DFT results

[revPBE] cubic SnSiO₃ in Pm3̄m: B_0 = 202 GPa
[PET-OMat-S (machine-learned potential)] WSiC2 in P3m1: B_0 = 218 GPa
[PET-MAD-S 1.6 (machine-learned potential)] Pb4CI4 in I4/mmm: B_0 = 34 GPa
[DFT-PBE] Cu in Fm-3m: B_0 = 142 GPa [experimental value: bulk modulus = 139 GPa (fcc, synchrotron powder XRD under pressure)]
[PET-OMAD-S (machine-learned potential)] YAl4N5 in Immm: B_0 = 218 GPa
[PET-OMat-S (machine-learned potential)] trigonal In₆PAs₅ in P3m1: B_0 = 50 GPa
[MACE-MPA-0 (machine-learned potential)] TaWNbAsP2 in Cm: B_0 = 238 GPa
[PET-OMAD-S (machine-learned potential)] hexagonal CdTe (cadmium telluride) in P6₃/mmc: B_0 = 53 GPa [experimental value: CdTe (cubic, F-43m): bulk modulus = 42.4 GPa (298 K)]
[PET-MAD-S 1.6+D3(BJ) (machine-learned potential)] ZrSiC2 in R3m (remark: doubtful: the cell is unstable against strain in DFT): B_0 = 159 GPa
[PBE+D3(BJ)] trigonal In₂CS in P3m1: B_0 = 71 GPa
[SevenNet-0 (machine-learned potential)] trigonal Cd₃S₂Te in P3m1: B_0 = 42 GPa
[GFN1-xTB (tight binding)] trigonal In₆P₅N in P31m: B_0 = 67 GPa